Simulation summary

When GeSi₅ (P3m1) (at 2 GPa) is calculated with GGA-PBEsol, the volume is 20.1 Å³/atom.
We ran AM05 on wurtzite cadmium selenide and found that its Hill shear modulus is 15.03 GPa, its E_VRH is 40.93 GPa, its elastic tensor component C11 is 70.97 GPa, its elastic tensor component C12 is 41.58 GPa and its elastic tensor component C13 is 34.80 GPa. In the lab, it shows a shear modulus of 15.3 GPa, a Young's modulus of 50 GPa, a C11 of 74.9 GPa (wurtzite, single crystal, 298 K, adiabatic), a C12 of 46.09 GPa (single crystal, 300 K) and a C13 of 39.3 GPa (hexagonal, point group 6mm, single crystal).
We ran r2SCAN0 on stannite Cu2HgSnSe4 (I-42m) (+4.5% uniaxial strain along [001]) and found that its theoretical bandgap energy is 1.09 eV. Experiment gives unstrained Cu2HgSnSe4 (tetragonal, I-42m) a band gap of 0.17 eV.
When a sheet of GeSb2STe3 is calculated with PET-OMAD-S (machine-learned potential), the formation energy from the elements is -0.13 eV per atom.
When BaSr2Sn3O9 (P4/mmm) is calculated with MACE-MPA-0 (machine-learned potential), the formation energy from the elements is -2.34 eV per atom.
When Zn₅SSe₄ (R3m) is calculated with GGA-PBEsol, the conduction-band effective mass is 0.11 m0.
When K₂S₂O₄ClF (Pm) (-3% uniaxial deformation along [100], cell otherwise fixed) is calculated with LDA (remark: doubtful), the conduction-band effective mass is 0.26 m0.
When In₃P₂As (P3m1) is calculated with GGA-PBE, the unit cell dimension a is 4.266 Å, the lattice constant c is 10.46 Å, the crystal density is 4.848 g cm⁻³ and the average distance from each atom to its closest neighbor is 2.596 Å.
When scandium mononitride (P6₃mc) (fixed InN cell) is calculated with r²SCAN (remark: without LO-TO splitting), the ω_max(Γ) is 537 cm⁻¹. Experimentally, ScN (Fm-3m) has a highest zone-centre phonon of 340.7 cm⁻¹ (film, spectroscopic ellipsometry).
When HfZrTi₂O₈ (Cm) is calculated with SevenNet-l3i5 (machine-learned potential), the formation energy from the elements is -3.24 eV per atom.
When potassium tantalum oxide (Pm3̄m) (at 4 GPa) is calculated with r2SCAN+rVV10+SOC, the volume is 12.4 Å³/atom. Measurements on KTaO3 (Pm-3m) at ambient pressure find a volume of 12.69 Å³/atom (298 K, diffraction).
When Ga₃AlSb₄ (Cm) (+2.4% (001) biaxial strain) is calculated with PBEsol+D3(BJ), the energy difference ΔE with respect to the unstrained lattice is 9.815 meV per atom and the mean in-plane normal stress in the tension-positive convention is 2.245 GPa.
We ran GGA-PBEsol on lanthanum yttrium oxide (P3m1) (+3% uniaxial deformation along [112̄0], cell otherwise fixed) and found that its energy difference ΔE with respect to the unstrained lattice is 8.355 meV per atom and its axial stress under uniaxial loading (tensile positive) is 6.261 GPa.
When AgO₄I (I4̄2m) (+0.8% (001) biaxial strain) is calculated with PBE+D3, the energy difference ΔE with respect to the unstrained lattice is 0.562 meV per atom and the mean in-plane normal stress in the tension-positive convention is 0.664 GPa.
When fcc gold is calculated with EAM (force field), the Hill shear modulus is 30.74 GPa, the E_VRH is 87.28 GPa, the elastic tensor component C11 is 202.9 GPa, the elastic tensor component C12 is 169.7 GPa, the elastic tensor component C44 is 46.39 GPa and the Poisson's ratio (Voigt–Reuss–Hill average) is 0.419. When it is measured, the shear modulus is 27 GPa, the Young's modulus is 78 GPa (fcc), the C11 is 186 GPa (single crystal, 298 K, adiabatic), the C12 is 169.7 GPa (single crystal, 0 K), the C44 is 42 GPa (cubic, single crystal, 296.5 K) and the Poisson's ratio is 0.422.
When Cu₂NiSn (Amm2) (+1% (001) biaxial strain) is calculated with WC, the DOS near EF (about ±0.2 eV) is 0.436 states/eV per atom.